Calculated properties

With evGW0@PBEsol, we obtain for PF3 [Ama2] (at 4 GPa) a calculated E$_{g}$ (direct) of 10.09 eV.

Calculations on C6H4ClAs3 [P-1] with HSE06+D3(BJ) yield a calculated E$_{g}$ (direct) of 1.507 eV.

Calculations on ZrSi$_{3}$O$_{8}$ [Cmmm] with TM yield a calculated E$_{g}$ (direct) of 2.936 eV.

With MS2, we obtain for ScAg$_{3}$As$_{2}$O$_{8}$ [C2/m] a calculated E$_{g}$ (direct) of 1.240 eV.

Calculations on SnCl$_{2}$F [I4/mmm] (at 2 gigapascals) with HSE06 hybrid DFT yield a calculated E$_{g}$ (direct) of 2.981 eV.

Calculations on Ba2MgSeO6 [Fm-3m] (-2.4% biaxial strain in the (001) plane) with DFT (PBEsol) yield a calculated E$_{g}$ (direct) of 0.905 eV.

In the lab, LuVO4 (I41/amd) shows a band gap of 3.8 eV (single crystal). With HSE06 hybrid DFT, we obtain for zircon LuVO$_{4}$ a calculated E$_{g}$ (direct) of 4.445 eV.

With HSE06 hybrid DFT, we obtain for LiCaLuF$_{6}$ [P3] (uniaxially strained by +1.6% along [1$\bar{1}$00]) a calculated E$_{g}$ (direct) of 10.20 eV.

With r2SCAN meta-GGA, we obtain for Rb$_{6}$H$_{4}$ClF [C2/m] a calculated E$_{g}$ (direct) of 3.672 eV.

Measurements on As2Te3 (alpha, monoclinic, C2/m) find a band gap of 0.46 eV. Calculations on beta-As$_{2}$Te$_{3}$ [R$\bar{3}$m] with HSE12 yield a calculated E$_{g}$ (direct) of 0.530 eV.

Calculations on RbKCdO$_{2}$ [I4mm] (ε$_{biax}$ = -3% in the (001) plane) with mBEEF yield a calculated E$_{g}$ (direct) of 2.141 eV.

Calculations on KScO$_{2}$ [P6$_{3}$/mmc] (at 10 gigapascals) with rSCAN yield a calculated E$_{g}$ (direct) of 4.833 eV.

With HSE06+D3(BJ), we obtain for C$_{18}$H$_{14}$O$_{2}$Te$_{2}$ [P$\bar{1}$] a calculated E$_{g}$ (direct) of 1.282 eV.

Calculations on Ca$_{4}$HfPtO$_{8}$ [P2/m] (ε$_{biax}$ = -1.5% in the (010) plane) with HSE06 hybrid DFT yield a calculated E$_{g}$ (direct) of 3.110 eV and a median optical transition energy E$_{med}$ of 10.21 eV.

With DFT-LDA, we obtain for CH$_{4}$P$_{2}$S [P2$_{1}$2$_{1}$2] (at 0.5 gigapascals) a calculated E$_{g}$ (direct) of 0.920 eV.

With HSE06 hybrid DFT, we obtain for stannite Ag$_{2}$ZnGeSe$_{4}$ a calculated E$_{g}$ (direct) of 0.810 eV.

With TM, we obtain for CsHg$_{2}$TlTe$_{4}$ [I222] a calculated E$_{g}$ (direct) of 1.079 eV.

Calculations on CBr4 [I-42m] (at 1 GPa) with HISS+SOC yield a calculated E$_{g}$ (direct) of 4.645 eV.

Calculations on F [Fmmm] with HSE06+D3 yield a calculated E$_{g}$ (direct) of 6.008 eV.

With DFT (PBEsol), we obtain for NaInSe2 [I-42d] a calculated E$_{g}$ (direct) of 1.402 eV.

Calculations on zinc-blende ZnPo with B3PW91 yield a calculated E$_{g}$ (direct) of 0.741 eV.

Calculations on Al$_{2}$SSe$_{2}$ [I4$_{1}$md] (uniaxially strained by -3.6% along [110]) with BLYP yield a calculated E$_{g}$ (direct) of 2.692 eV.

With DFT-LDA, we obtain for Zr3PtS8 [P-3m1] a calculated E$_{g}$ (direct) of 1.126 eV.

With HSE06 hybrid DFT, we obtain for Ru$_{2}$As$_{2}$TeSe [P$\bar{1}$] (at 2 gigapascals) a calculated E$_{g}$ (direct) of 1.666 eV.

Calculations on brownmillerite Sr$_{2}$In$_{2}$O$_{5}$ (ε$_{biax}$ = -0.8% in the (100) plane) with HSE06 hybrid DFT yield a calculated E$_{g}$ (direct) of 2.274 eV.

With DFT (PBEsol), we obtain for Na2SrCaMg2Si2N6 [C2] a calculated E$_{g}$ (direct) of 2.618 eV.

With HSE06 hybrid DFT, we obtain for CaPtO$_{3}$ [P6$_{3}$mc] a calculated E$_{g}$ (direct) of 3.889 eV and a hole conductivity effective mass (directional harmonic mean) of 1.749 mₑ.

Calculations on CdZrN$_{2}$ [P3m1] with DD-RSH-CAM yield a calculated E$_{g}$ (direct) of 2.409 eV.

With DFT (PBEsol), we obtain for Rb$_{2}$CuAgHfTe$_{4}$ [C222] (at 4 gigapascals) a calculated E$_{g}$ (direct) of 1.361 eV.

Calculations on Pb$_{2}$SnTiO$_{6}$ [Fm$\bar{3}$m] (ε$_{biax}$ = +0.75% in the (001) plane) with DFT (PBEsol) yield a calculated E$_{g}$ (direct) of 2.441 eV.

With DFT (PBEsol), we obtain for Sc$_{2}$TaNbO$_{8}$ [Pnc2] (ε$_{biax}$ = -1.2% in the (001) plane) a calculated E$_{g}$ (direct) of 3.146 eV.

In experiments on Bi2GeO5 (orthorhombic, Cmc21), the optical gap is 3.35 eV (powder, nanostructure, from absorption edge near 370 nm, nanosheet microflowers, UV-vis diffuse reflectance). Calculations on Bi2GeO5 [Cmc21] (-2% biaxial strain in the (100) plane) with vdW-DF2 yield a calculated E$_{g}$ (direct) of 2.876 eV.